Calculated properties

When Hf3VS2Se6 (P3m1) is calculated with SOGGA11 (remark: doubtful: it includes the strain energy of another functional's geometry), the heat of formation is -1.20 eV atom⁻¹.

When cubic TiVFeCo (F$\bar{4}$3m) (+1.6% isotropic strain within the (001) plane) is calculated with DFT-r2SCAN (remark: doubtful), the density is 6.867 g/cc, the average nearest-neighbor distance is 2.560 Å, the minimum first-shell coordination distance d$_{min}$ of V is 2.560 Å, the d$_{max}$ from V to its first coordination shell is 2.560 Å and the ε$_{zz}$ (z normal to the (001) plane) is -0.954 %.

We ran DFT-r2SCAN on Ba9Ge4O (I4/m) and found that its mean atomic volume is 36.3 A^3/atom.

When BeZnSeTe (Pmm2) (-3% biaxial strain in the (010) plane) is calculated with DFT-r2SCAN (remark: without LO-TO splitting), the top zone-centre optical mode is 500 cm⁻¹.

When trigonal Zr$_3$TiSb$_4$ (P3m1) is calculated with DFT-PBEsol, the mean atomic volume is 23.3 A^3/atom.

We ran DFT-r2SCAN on Bi2InS4Cl (C2/m) and found that its B$_0$ is 30 GPa.

We ran TM on monoclinic Ta$_4$Mo$_3$ (C2/m) (remark: doubtful: it includes the strain energy of another functional's geometry) and found that its heat of formation is -0.16 eV atom⁻¹.

We ran DFT-PBEsol on B2 indium monotelluride (6 GPa) and found that its mean atomic volume is 24.6 A^3/atom. In experiments on InTe (Fm-3m) at ambient pressure, the volume is 29.22 Å³/atom (diffraction).

When tetragonal PtZn$_3$ (I4/mmm) is calculated with OFR2, the heat of formation is -0.40 eV atom⁻¹.

We ran DFT-r2SCAN on orthorhombic V$_2$CoGa (Ama2) and found that its mean atomic volume is 12.5 A^3/atom.

We ran BLYP on IrSn2 (Fm-3m) (+1.6% biaxial strain in the (001) plane, other dimensions held) and found that its average DOS within approximately ±0.2 eV of the Fermi level is 0.493 states/eV per atom, its mean Fermi speed is 6.665 10⁵ m/s, its energy relative to the unstrained structure is 7.151 meV atom⁻¹ and its avg. in-plane stress (+ = tension) is 2.927 GPa.

When orthorhombic scandium(III) sulfide (Sc$_2$S$_3$) (Fddd) (under uniaxial strain of +0.8% in the [001] direction) is calculated with LC-ωPBE, the computed E$_g$^dir is 6.767 eV. Experiment gives unstrained Sc2S3 (Fddd) a band gap of 2.8 eV.

When rhombohedral In$_4$Al$_3$NSb$_6$ (R3m) is calculated with DFT-PBEsol, the mean atomic volume is 29.4 A^3/atom.

When rhombohedral BaCu$_2$Si (R3m) is calculated with DFT-HSE06, the computed electronic band gap is 0.00 eV.

When monoclinic Ga$_3$Al$_2$N$_3$As$_2$ (Cm) is calculated with DFT-HSE06, the computed electronic band gap is 0.20 eV.

When trigonal AlB$_2$NSb$_2$ (P3m1) is calculated with DFT-HSE06, the lowest zone-centre optic mode frequency (negative when imaginary) is 66.56 cm⁻¹.